Computed values

We ran GGA-PBEsol on TaNbAl6 (space group P4/mmm) and found that its lattice constant a is 3.823 Å, its lattice constant c is 8.531 Å, its density is 5.803 g/cm³ and its mean distance to the nearest neighbour is 2.703 Å.

We ran GGA-PBEsol on As3 Ga1 In2 (space group No. 44) and found that its lattice constant a is 4.201 Å, its lattice constant b is 12.61 Å, its lattice constant c is 5.955 Å, its density is 5.517 g/cm³ and its mean distance to the nearest neighbour is 2.516 Å.

When Ga1 O3 Sc1 (space group No. 161) (at 2.5 gigapascals) is calculated with GGA-PBE, the lattice constant a is 5.197 Å, the lattice constant c is 13.84 Å, the density is 5.008 g/cm³, the mean distance to the nearest neighbour is 1.968 Å, the shortest distance from Sc to its first shell of neighbours is 2.065 Å and the longest distance from Sc to its first shell of neighbours is 2.176 Å.

When Sn3Sb4 (space group P63/m) is calculated with GGA-PBEsol, the lattice constant a is 10.39 Å, the lattice constant c is 4.196 Å, the density is 7.133 g/cm³, the mean distance to the nearest neighbour is 3.120 Å, the shortest distance from Sn to its first shell of neighbours is 3.136 Å and the longest distance from Sn to its first shell of neighbours is 3.204 Å.

We ran GGA-PBE on Ge1 Ni2 Si3 Ti2 (space group No. 6) (ε_[100] = +1%, uniaxial) and found that its lattice constant a is 5.970 Å, its lattice constant b is 2.891 Å, its lattice constant c is 6.558 Å, its density is 5.429 g/cm³, its mean distance to the nearest neighbour is 2.423 Å and its shortest distance from Ni to its first shell of neighbours is 2.303 Å.

When Hf2 N5 Nb2 Zr1 (space group No. 71) (+1.5% (001) biaxial strain) is calculated with GGA-PBEsol, the lattice constant a is 3.196 Å, the lattice constant b is 4.519 Å, the lattice constant c is 15.62 Å, the density is 10.36 g/cm³, the mean distance to the nearest neighbour is 2.222 Å and the shortest distance from N to its first shell of neighbours is 2.200 Å.

We ran GGA-PBEsol on La1 Mn1 P1 S1 (space group No. 129) (at 8 gigapascals) and found that its lattice constant a is 3.718 Å, its lattice constant c is 9.763 Å, its density is 6.322 g/cm³, its mean distance to the nearest neighbour is 2.510 Å, its shortest distance from La to its first shell of neighbours is 2.876 Å and its longest distance from La to its first shell of neighbours is 3.267 Å.

When Fe5Co3Ni2 (space group Cmmm) is calculated with GGA-PBEsol, the lattice constant a is 3.563 Å, the lattice constant b is 17.88 Å, the lattice constant c is 3.388 Å, the density is 8.824 g/cm³, the mean distance to the nearest neighbour is 2.455 Å and the shortest distance from Co to its first shell of neighbours is 2.451 Å.

When In2 N7 Sc3 Y2 (space group No. 160) (-0.5% (0001) biaxial strain) is calculated with GGA-PBEsol, the lattice constant a is 3.281 Å, the lattice constant c is 55.72 Å, the density is 6.142 g/cm³, the mean distance to the nearest neighbour is 2.288 Å, the shortest distance from In to its first shell of neighbours is 2.319 Å and the longest distance from In to its first shell of neighbours is 2.335 Å.

When Mo1 S2 Se2 Ta1 (space group No. 187) (-2% (0001) biaxial strain) is calculated with PBE+D3(BJ), the lattice constant a is 3.220 Å, the lattice constant c is 12.43 Å, the density is 7.425 g/cm³, the mean distance to the nearest neighbour is 2.487 Å, the shortest distance from Se to its first shell of neighbours is 2.559 Å and the longest distance from Se to its first shell of neighbours is 2.559 Å.

When Ge1 Si1 (space group No. 8) (ε_[010] = +2.4%, uniaxial) is calculated with GGA-PBEsol, the lattice constant a is 20.38 Å, the lattice constant b is 4.027 Å, the lattice constant c is 5.503 Å, the density is 3.846 g/cm³, the mean distance to the nearest neighbour is 2.385 Å and the shortest distance from Ge to its first shell of neighbours is 2.400 Å.

We ran GGA-PBEsol on Mg2 Pd1 Zn1 (space group No. 123) and found that its lattice constant a is 3.209 Å, its lattice constant c is 6.335 Å, its density is 5.611 g/cm³, its mean distance to the nearest neighbour is 2.744 Å, its shortest distance from Zn to its first shell of neighbours is 2.817 Å and its longest distance from Zn to its first shell of neighbours is 3.209 Å.

When Hf1 O6 Pb2 Ti1 (space group No. 123) (at 2 gigapascals) is calculated with GGA-PBE, the lattice constant a is 4.077 Å, the lattice constant c is 8.055 Å, the density is 9.136 g/cm³, the mean distance to the nearest neighbour is 2.155 Å, the shortest distance from O to its first shell of neighbours is 1.922 Å and the longest distance from O to its first shell of neighbours is 2.106 Å.

We ran GGA-PBEsol on Ge3 Hf1 Sr1 Zn6 (space group No. 174) (+0.8% (0001) biaxial strain) and found that its lattice constant a is 7.532 Å, its lattice constant c is 3.950 Å, its density is 7.496 g/cm³, its mean distance to the nearest neighbour is 2.617 Å, its shortest distance from Zn to its first shell of neighbours is 2.520 Å and its longest distance from Zn to its first shell of neighbours is 2.983 Å.

When orthorhombic PtSi (space group Pnma) is calculated with GGA-PBE, the lattice constant a is 5.657 Å, the lattice constant b is 3.629 Å, the lattice constant c is 5.995 Å, the density is 12.04 g/cm³, the mean distance to the nearest neighbour is 2.438 Å and the shortest distance from Pt to another atom is 2.438 Å. As measured, it has a = 5.595, b = 3.603, c = 5.932 Å (diffraction, on the paper's own axes) and a density of 12.4 g/cm³ (MnP type).

When CGeSi4 (space group Imm2) (+3% uniaxial strain along [100]) is calculated with GGA-PBEsol, the lattice constant a is 3.694 Å, the lattice constant b is 3.566 Å, the lattice constant c is 15.37 Å, the density is 3.231 g/cm³, the mean distance to the nearest neighbour is 2.176 Å and the shortest distance from Ge to its first shell of neighbours is 2.331 Å.